r2SCAN+SOC predicts that Ca3Hg2As4 in C2/m, No. 12 (remark: doubtful: it includes the strain energy of another functional's geometry) has a formation enthalpy of -0.9 eV per atom.

TM predicts that Cs2CaSnO4 in P2/m, No. 10 has a formation enthalpy of -2.0 eV per atom.

r²SCAN gives HgBeS2 in R3m, No. 160 a formation enthalpy of -0.6 eV per atom.

GGA-PBEsol predicts that PbZn2STe2 in Imm2 has a formation enthalpy of -0.3 eV per atom.

MACE-MPA-0 (machine-learned potential) gives CuHfO3 in R-3 a formation enthalpy of -2.3 eV per atom.

HSE gives Ru4NiRh3Co6 in Pm, No. 6 (remark: doubtful: it includes the strain energy of another functional's geometry) a formation enthalpy of 0.0 eV per atom.

r²SCAN predicts that MoCu3RuNi3 in Aem2, No. 39 has a formation enthalpy of 0.2 eV per atom.

r2SCAN+D3(BJ) gives C12H24As2Te2 in P-1, No. 2 a formation enthalpy of 0.0 eV per atom.

r²SCAN gives MnRuPtGa in R3m, No. 160 a formation enthalpy of -0.5 eV per atom.

RPA@r2SCAN gives Sr2CoNbO6 in Fm-3m a formation enthalpy of -2.7 eV per atom.

SCAN predicts that IrSn in Pm-3m (remark: doubtful: it includes the strain energy of another functional's geometry) has a formation enthalpy of 0.2 eV per atom.

LDA gives fluorite-type NiSi2 a formation enthalpy of -0.5 eV per atom. Experimentally, it has a formation enthalpy of -87.7 kJ/mol (thermochemical value of Oelsen and Samson-Himmelstjerna).

RPA@r2SCAN gives 2H-TaS2 in P63/mmc a formation enthalpy of -1.2 eV per atom. When TaS2 (P63/mmc) is measured, the formation enthalpy is -354 kJ/mol (powder, Kubaschewski's thermochemical tables).

r²SCAN gives TiV2N in P4/nmm, No. 129 a formation enthalpy of -1.0 eV per atom.

SCAN gives ZrBi2Sb in Cmc21, No. 36 (remark: doubtful: it includes the strain energy of another functional's geometry) a formation enthalpy of -0.3 eV per atom.

r2SCAN+D3(BJ)-ATM+SOC gives ordered Cd0.6Zn0.4Se0.8Te0.2 in Imm2, No. 44 a formation enthalpy of -0.7 eV per atom.

PET-OMAD-S (machine-learned potential) predicts that ordered Cd0.25Hg0.25Zn0.5S in Aem2, No. 39 has a formation enthalpy of -0.6 eV per atom.

GGA-PBEsol predicts that TaAu3 in Fm-3m, No. 225 has a formation enthalpy of 0.0 eV per atom.

GGA-PBEsol gives Y3Ni4Si4 in Immm, No. 71 a formation enthalpy of -0.8 eV per atom.

LDA predicts that BaVAsO6 in P312, No. 149 (remark: doubtful: it includes the strain energy of another functional's geometry) has a formation enthalpy of -2.5 eV per atom.

r²SCAN predicts that KSe3 in C2, No. 5 has a formation enthalpy of -0.6 eV per atom.

GGA-PBEsol predicts that Ca4AgSnN2 in Amm2, No. 38 has a formation enthalpy of -0.8 eV per atom.

r²SCAN predicts that Re3Fe2Co3 in Pm, No. 6 (remark: doubtful: it includes the strain energy of another functional's geometry) has a formation enthalpy of 0.2 eV per atom.

vdW-DF predicts that C6Cl4F8N2O6 in P-1, No. 2 (remark: doubtful: it includes the strain energy of another functional's geometry) has a formation enthalpy of -0.7 eV per atom.